First-principles data

crystal	symmetry	case	theory	result	lab value
GaZnCu2Y4	No. 166	Pb(Ga), 1 in 4	r2SCAN	cell parameter a 4.997 Å; c-axis length 24.72 Å; average bond length at the dopant site (8 nearest neighbors) 3.178 Å; lattice volume change on a per-atom basis 1.708 %	-
Ta2Se3	No. 11	-	PBEsol	cell parameter a 6.511 Å; b-axis length 3.360 Å; c-axis length 9.130 Å; density 10.26 g/cm³; avg. NN distance r_NN 2.565 Å; cell angle beta (conventional cell) 103.8 °	a = 6.495, b = 3.408, c = 9.206 Å (cell quoted from ICSD 42982, on the paper's own axes), density 10.04 g/cm³ (Mo2S3 type, X-ray density, X-ray diffraction)
molybdenum (Mo)	-	Sr(Mo), 3.12% Sr	r2SCAN	cell parameter a 3.171 Å; average bond length at the dopant site (8 nearest neighbors) 2.849 Å; lattice volume change on a per-atom basis 1.901 %	-
InAgSr	No. 157	-	r2SCAN	cell parameter a 7.910 Å; c-axis length 4.510 Å	-
In3Sc10Sb3	No. 189	-	PBEsol	cell parameter a 8.342 Å; c-axis length 5.992 Å	-
ordered Cd0.375Zn0.625S0.625Se0.375	No. 8	P(Se) (next to 2 Cd and 2 Zn), 1 in 6	r2SCAN	cell parameter a 27.22 Å; b-axis length 3.918 Å; c-axis length 6.985 Å; average bond length at the dopant site (4 nearest neighbors) 2.421 Å; lattice volume change on a per-atom basis -1.010 %	-
GaNi4Ta	No. 12	-	r2SCAN	cell parameter a 4.371 Å; b-axis length 7.817 Å; c-axis length 4.371 Å; density 11.12 g/cm³; avg. NN distance r_NN 2.538 Å; cell angle beta (conventional cell) 103.8 °	-
BaTeI	No. 71	-	HSE06	cell parameter a 4.904 Å; b-axis length 6.724 Å; c-axis length 16.30 Å; density 4.841 g/cm³; avg. NN distance r_NN 3.261 Å; closest atom–atom distance 2.771 Å	-
Sc2Y3	No. 166	-	r2SCAN	cell parameter a 3.495 Å; c-axis length 42.17 Å; density 3.981 g/cm³; avg. NN distance r_NN 3.403 Å; closest atom–atom distance 3.399 Å	-
AgBa8As5	No. 82	Ge(As) (site 1 of 2), 5% Ge	r2SCAN	cell parameter a 10.06 Å; c-axis length 10.01 Å; average bond length at the dopant site (8 nearest neighbors) 3.469 Å; lattice volume change on a per-atom basis 0.230 %	-
Ni9ScMg2	No. 166	Li(Mg), 1 in 6	r2SCAN	cell parameter a 4.729 Å; c-axis length 23.36 Å; average bond length at the dopant site (15 nearest neighbors) 2.806 Å; lattice volume change on a per-atom basis -0.448 %	-
W5Ti2C3N4	No. 156	O(N) (site 3 of 4), 25% O	r2SCAN	cell parameter a 2.893 Å; c-axis length 19.84 Å; average bond length at the dopant site (6 nearest neighbors) 2.231 Å; lattice volume change on a per-atom basis 0.440 %	-
TeAsI	No. 12	P(As), 1 in 12	r2SCAN+D3(BJ)	cell parameter a 13.79 Å; b-axis length 4.051 Å; c-axis length 9.088 Å; average bond length at the dopant site (5 nearest neighbors) 2.824 Å; lattice volume change on a per-atom basis -0.509 %	-
Al4Ni3Pt	No. 139	-	r2SCAN	cell parameter a 4.103 Å; c-axis length 11.84 Å	-
Al2GaHf	No. 139	Si(Al), 1 in 18	r2SCAN	cell parameter a 3.880 Å; c-axis length 8.974 Å; average bond length at the dopant site (12 nearest neighbors) 2.900 Å; lattice volume change on a per-atom basis -0.657 %	-
SnAg2BeSe4	No. 121	-	r2SCAN	cell parameter a 5.555 Å; c-axis length 12.69 Å	-
V2Ti4C3N3	No. 156	-	r2SCAN	cell parameter a 2.987 Å; c-axis length 14.62 Å	-
Al4Y3Ge2	No. 157	Sb(Ge), 1 in 6	r2SCAN	cell parameter a 7.159 Å; c-axis length 4.182 Å; average bond length at the dopant site (9 nearest neighbors) 3.014 Å; lattice volume change on a per-atom basis 1.751 %	-
wolframite-type indium vanadate	No. 13	Ge(In), 1 in 4	HSE06	cell parameter a 4.685 Å; b-axis length 5.751 Å; c-axis length 4.839 Å; average bond length at the dopant site (6 nearest neighbors) 2.089 Å; lattice volume change on a per-atom basis -0.384 %	-
SnSO5	No. 15	-	r2SCAN	cell parameter a 6.987 Å; b-axis length 8.264 Å; c-axis length 7.098 Å; density 4.155 g/cm³; avg. NN distance r_NN 1.601 Å; cell angle beta (conventional cell) 115.8 °	-
In2Pt3	No. 194	Ga(In) (site 2 of 3), 1 in 16	r2SCAN	cell parameter a 5.608 Å; c-axis length 13.74 Å; average bond length at the dopant site (6 nearest neighbors) 2.636 Å; lattice volume change on a per-atom basis -0.802 %	-
PtLa2Ge3	No. 25	Sr(La) (next to 8 Ge and 4 Pt), 1 in 8	r2SCAN	cell parameter a 4.336 Å; b-axis length 4.421 Å; c-axis length 7.332 Å; average bond length at the dopant site (12 nearest neighbors) 3.330 Å; lattice volume change on a per-atom basis 0.532 %	-
Cs5Nb2S4Cl9	Immm	I substituting for Cl (site 2 of 3), 1 in 18	HSE06	cell parameter a 7.459 Å; b-axis length 10.61 Å; c-axis length 16.62 Å; average distance from the dopant atom to the nearest neighboring atom 3.028 Å; lattice volume change on a per-atom basis 1.856 %	-
Mo5V3N8	No. 10	-	r2SCAN	cell parameter a 4.852 Å; b-axis length 2.803 Å; c-axis length 11.11 Å	-
Sc3GeTe2	No. 15	Ni(Ge), 1 in 6	r2SCAN	cell parameter a 7.145 Å; b-axis length 12.19 Å; c-axis length 7.020 Å; average bond length at the dopant site (6 nearest neighbors) 2.576 Å; lattice volume change on a per-atom basis -0.261 %	-
KPbF2Br	C2/c	-	r2SCAN	cell parameter a 5.992 Å; b-axis length 13.06 Å; c-axis length 5.789 Å	-
Al2Ga4N3P3	No. 146	-	r2SCAN	cell parameter a 6.030 Å; c-axis length 17.46 Å	-
MoZrSi4C6	No. 25	-	r2SCAN	cell parameter a 3.160 Å; b-axis length 3.183 Å; c-axis length 13.94 Å	-
ordered Hg0.5Zn0.5Se	No. 115	-	r2SCAN	cell parameter a 4.158 Å; c-axis length 5.995 Å	-
Bi3In3Se8	No. 166	Ge(Bi), 1 in 6	r2SCAN	cell parameter a 8.437 Å; c-axis length 20.32 Å; average bond length at the dopant site (6 nearest neighbors) 2.843 Å; lattice volume change on a per-atom basis -2.484 %	-
Al3Au3La	No. 59	-	r2SCAN	cell parameter a 4.404 Å; b-axis length 7.139 Å; c-axis length 8.663 Å; density 9.886 g/cm³; avg. NN distance r_NN 2.671 Å; closest atom–atom distance 2.545 Å	-
monocalcium aluminate (CaAl2O4)	No. 11	Sn(Al) (site 1 of 2), 1 in 8	HSE06	cell parameter a 5.715 Å; b-axis length 3.804 Å; c-axis length 7.157 Å; average bond length at the dopant site (6 nearest neighbors) 2.156 Å; lattice volume change on a per-atom basis 5.614 %	-